- GeNi₃Te₂ [P6₃/mmc]: r²SCAN+rVV10 V/N 18.1 Å3/atom
- F₂INaO₂ [P2/c]: r²SCAN+rVV10 V/N 15.7 Å3/atom [measured: F2INaO2 (Cmcm): volume 15.43 Å³/atom (293 K, diffraction)]
- Cu₂MgS₄Si [Pmn2₁]: DFT (r2SCAN) V/N 18.6 Å3/atom [measured: volume 18.83 Å³/atom (293 K, diffraction)]
- Nd3Gd(BO3)4 [P1]: DFT (r2SCAN) V/N 11.9 Å3/atom
- Ca₃In₂N₄ [Pnnm]: hybrid DFT (HSE06) V/N 15.4 Å3/atom
- NbO₄Sb [C2/c]: hybrid DFT (HSE06) V/N 13.7 Å3/atom [measured: NbO4Sb (Pna21): volume 13.47 Å³/atom (diffraction)]
- TlCu3S2 [C2/m]: DFT (r2SCAN) V/N 18.0 Å3/atom
- As₂Pt₂Sr [P2₁/c]: DFT (r2SCAN) V/N 20.0 Å3/atom
- Hg₂SrTl [P4/mmm]: DFT (r2SCAN) V/N 28.6 Å3/atom
- CaNNbO₂ [Cc]: r²SCAN+rVV10 V/N 12.6 Å3/atom
- LiSi6As3 [Cc]: DFT (r2SCAN) V/N 20.8 Å3/atom
- Sn₃Zr₅ [P6₃/mcm]: DFT (r2SCAN) V/N 22.8 Å3/atom